Zn(OH)2 (space group Aea2)
functional: r2SCAN+rVV10
volume: 9 Å³ per atom
experiment: Zn(OH)2 (P212121): volume 10.65 Å³/atom (50 K, diffraction)

V3O6(AsO4) (space group Pc)
functional: r2SCAN+U
volume: 13 Å³ per atom

SrCrRhO4 (space group P21/m)
functional: r2SCAN+U
volume: 13 Å³ per atom

Mn4Ni7Ga4 (space group P-43m)
functional: DFT-r2SCAN
volume: 13 Å³ per atom

ZrTi4N5 (space group R-3m)
functional: DFT-r2SCAN
volume: 10 Å³ per atom

Hf3Pb2C2 (space group R-3m)
functional: DFT-r2SCAN
volume: 19 Å³ per atom

PtSiS (space group P2_13)
functional: DFT-r2SCAN
volume: 16 Å³ per atom

Ca2CoRu3Si4 (space group P-4m2)
functional: DFT-r2SCAN
volume: 16 Å³ per atom